First-principles data

Crystal & Space group & Theory & Remark & Bulk modulus B$_0$ [GPa] & experimental value \\
\hline
FeCo2Ni & C2/m & EAM (force field) & - & 163 & - \\
SrPbTi2O6 & Pmm2 & MACE-MPA-0 (machine-learned potential) & - & 56 & - \\
ordered Sc$_{0.8}$Al$_{0.2}$N & No. 139 & SevenNet-l3i5 (machine-learned potential) & - & 208 & - \\
Fe$_2$CoPd & No. 123 & PET-OMat-S (machine-learned potential) & - & 170 & - \\
ordered LiGa$_{0.5}$Al$_{0.5}$Ge & No. 160 & SevenNet-l3i5+D3(BJ) (machine-learned potential) & - & 70 & - \\
Sc$_3$In$_2$AlN$_6$ & No. 156 & PET-MAD-S 1.6 (machine-learned potential) & - & 145 & - \\
cristobalite-type BPO4 & I-4 & PBE+D3(BJ) & - & 68 & bulk modulus = 56 GPa (powder, high-pressure X-ray diffraction) \\
ZrIr4Zn & F-43m & SevenNet-l3i5 (machine-learned potential) & - & 248 & - \\
NiAs-type AlAs & P63/mmc & PET-MAD-S 1.6 (machine-learned potential) & - & 90 & bulk modulus = 73 GPa (NiAs type, high-pressure phase, extrapolated to zero pressure, EDXD) \\
SnSiO4 & Cmmm & DFT (r2SCAN) & - & 260 & - \\
face-centered cubic palladium & - & DFT (PBEsol) & - & 205 & bulk modulus = 181 GPa \\
Ge$_5$C$_3$ & No. 215 & PET-OMat-S (machine-learned potential) & - & 125 & - \\
HfNF & No. 216 & DFT (PBEsol) & - & 225 & - \\
CsKMnH6 & F-43m & PET-OMat-S+D3(BJ) (machine-learned potential) & - & 15 & - \\
niningerite (magnesium sulfide) & - & optB88-vdW & - & 75 & bulk modulus = 78.9 GPa (powder, high-pressure equation of state) \\
cubic lead titanate & - & SevenNet-0 (machine-learned potential) & - & 170 & PbTiO3 (tetragonal perovskite, P4mm): bulk modulus = 82.4 GPa (298 K, Birch-Murnaghan fit with K0' fixed at 4, high-pressure X-ray diffraction) \\
InAlCO & No. 186 & DFT (PBEsol) & - & 165 & - \\
BiLuO$_3$ & No. 156 & PBE+D3 & - & 129 & - \\
MnFePdNi$_9$ & No. 38 & PET-OMat-S (machine-learned potential) & - & 182 & - \\
cubic GeTe & Fm-3m & DFT (r2SCAN) & - & 53 & GeTe (R3m): bulk modulus = 36.7 GPa (resonant ultrasound spectroscopy at room temperature) \\
Hf$_3$Pt$_2$Si$_3$ & No. 63 & SevenNet-0 (machine-learned potential) & - & 163 & - \\
zinc-blende GaP & F-43m & DFT (r2SCAN) & - & 88 & bulk modulus = 88.8 GPa \\
manganese orthosilicate & No. 227 & rigid-ion Morse (force field) & not the ground state & 151 & Mn2SiO4 (olivine, Pnma): bulk modulus = 128.8 GPa (single crystal, 298 K, adiabatic, Hill average of single-crystal constants, resonance) \\
Mg$_3$Zn$_2$CdSe$_6$ & No. 157 & r²SCAN+D4 & - & 56 & - \\